formula	space group	system	theory	remark	highest Γ-point phonon frequency [cm⁻¹]	observed
L10 NiFe	P4/mmm	+2% biaxial strain in the (001) plane	EAM (force field)	without LO-TO splitting	523	-
RuIrGeSi	P4mm	+1% biaxial strain in the (001) plane	SevenNet-l3i5 (machine-learned potential)	without LO-TO splitting	329	-
Ce₂SnSiO₈	I-4m2	-	DFT-PBE	without LO-TO splitting	827	-
Ti₂CS₂	I4/mmm	-	PBE+D3(BJ)	without LO-TO splitting	584	-
InBNSb	P3m1	-	PET-MAD-S 1.6 (machine-learned potential)	without LO-TO splitting	874	-
ZrTa₃C₄	Pmmm	-	PET-OMat-S (machine-learned potential)	without LO-TO splitting	655	-
Zr₃Si₃N₈	R3	-	DFT-PBEsol	without LO-TO splitting	888	-
SrPb₂Si₂	P-3m1	-	DFT-PBEsol	without LO-TO splitting	233	-
B20 OsSi	-	-	DFT-PBEsol	without LO-TO splitting	478	-
rock-salt NaCl	-	-	DFT-PBEsol	without LO-TO splitting	169	NaCl (Fm-3m): highest zone-centre phonon 164 cm⁻¹ (film, far-infrared transmission)
ZrSe2	P-3m1	-1% uniaxial strain along [1-100]	DFT (LDA)	without LO-TO splitting	253	-
rhombohedral Sb	-	-2% uniaxial strain along [11-20]	PET-OMAD-S (machine-learned potential)	without LO-TO splitting	137	unstrained Sb (R-3m): highest zone-centre phonon 155.8 cm⁻¹ (single crystal, 7 K, femtosecond pump-probe reflectivity)
HfZrS4	P-4m2	-	DFT-PBE	without LO-TO splitting	369	-
MgZnSn₂O₆	R3	-	SevenNet-0 (machine-learned potential)	without LO-TO splitting	585	-
rock-salt NbC	Fm-3m	at 4.5 GPa	RPBE	without LO-TO splitting	527	NbC (Fm-3m) at ambient pressure: zone-centre TO phonon 17 THz (zone-centre optical mode, TO and LO not distinguished)
BaPtBi	P2₁3	-	DFT-PBE	without LO-TO splitting	135	-
Fe₂PtNi	Pmmm	-	PET-OMat-S (machine-learned potential)	without LO-TO splitting	242	-
TaNb₃N₄	Pmm2	+4.5% biaxial strain in the (001) plane, other dimensions held	DFT-PBEsol	without LO-TO splitting	539	-
ZrNbTi₂O₈	C222	-	SevenNet-l3i5 (machine-learned potential)	without LO-TO splitting	740	-
Sr2HfRuO6	P4/mmm	-	SevenNet-l3i5 (machine-learned potential)	without LO-TO splitting	827	-
InH₂F	P4/mmm	-	PET-MAD-S 1.6 (machine-learned potential)	without LO-TO splitting	1669	-
tetragonal WO₃	P4/nmm	+0.8% biaxial strain in the (001) plane	DFT (LDA)	without LO-TO splitting	1031	-
MgZn4S5	R3m	-1.5% biaxial strain in the (0001) plane	DFT-PBE	without LO-TO splitting	391	-
ZrC	R3m	-	DFT-PBE	without LO-TO splitting	630	-